First-principles data

Calculations on Ga2S2Te in I41md (+2.4% biaxial strain in the (001) plane) with PBEsol yield a unit cell dimension a of 7.226 Å, a unit-cell edge length c of 9.962 Å, a D_calc of 4.229 g/cm3, a mean NN distance of 2.351 Å, a d_min(Ga–first shell) of 2.294 Å and a longest Ga bond length in the first coordination shell of 2.578 Å.

With PBE+D3(BJ), we obtain for trigonal ordered In0.75Ga0.25Se in P3m1, No. 156 ([11-20] axis strained uniaxially by +1%) an average electron effective mass of 0.07 m_e.

Calculations on a sheet of arsenic triselenide (As2Se3) (uniaxially strained by +2.4% along a shortest lattice vector, transverse dimensions unchanged) with PBEsol yield a strain energy per atom of 3.781 meV atom⁻¹ and a uniaxial membrane stress (negative in compression) of 1.482 N/m.

Calculations on ErFe4Sn12 in Im-3 with PBE yield a unit cell dimension a of 9.320 Å.

Calculations on cubic CoMo in Pm-3m, No. 221 (in the WMo lattice) with PBEsol (remark: doubtful) yield a mean Fermi velocity ⟨vF⟩ of 3.096 10⁵ m/s.

With PBEsol, we obtain for tetragonal RuNiGa2 in P4/mmm, No. 123 (strained +1.5% in shear between [100] and [001]) (remark: doubtful: it includes the strain energy of another functional's geometry) a strain energy per atom of 0.924 meV atom⁻¹.

Calculations on trigonal Si3P4 in P31c, No. 159 with HSEsol yield a calculated E_gap of 1.3 eV.

With SCAN, we obtain for rhombohedral NaLiNb2O6 in R3, No. 146 a calculated Eg^dir of 3.693 eV.

Calculations on cubic SrYZnTaO6 in F-43m, No. 216 with HSE06@PBE yield a calculated Eg^dir of 4.993 eV.

With PBEsol, we obtain for HfCrN2 in P4/mmm a net spin moment of 0.7 μB/atom.

Calculations on cubic iron (Fe) in Fm-3m, No. 225 with r²SCAN (remark: doubtful) yield an average DOS within approximately ±0.2 eV of the Fermi level of 1.594 states/eV per atom and a mean Fermi velocity ⟨vF⟩ of 3.787 10⁵ m/s.

With PBE+D3(BJ), we obtain for tetragonal tungsten digermanide (WGe2) in I4/mmm, No. 139 an average DOS within approximately ±0.2 eV of the Fermi level of 0.283 states/eV per atom and a mean Fermi velocity ⟨vF⟩ of 4.639 10⁵ m/s.

In experiments on unstrained CuTaN2 (R-3m), the optical gap is 1.5 eV (powder, diffuse reflectance). Calculations on delafossite copper tantalum nitride in R-3m, No. 166 (ε_biax = -0.8% in the (10-10) plane) with GLLB-SC yield a calculated E_gap of 1.7 eV.

Calculations on a sheet of GeSSe (both in-plane lattice constants changed by +2%) with PW91 yield a frequency of the lowest Γ-point optical mode (negative values denote imaginary frequencies) of 124.7 cm-1.

Calculations on Cs3LuCl3Br3 in R3m (at 1.5 GPa) with PBEsol yield an average electron effective mass of 0.39 m_e.

With optB88-vdW, we obtain for orthorhombic ordered Cd0.8Zn0.2Te in Imm2, No. 44 (biaxially strained by -4.5% in the (001) plane, cell otherwise fixed) a direction-averaged hole mass mh (harmonic mean) of 0.169 m_e.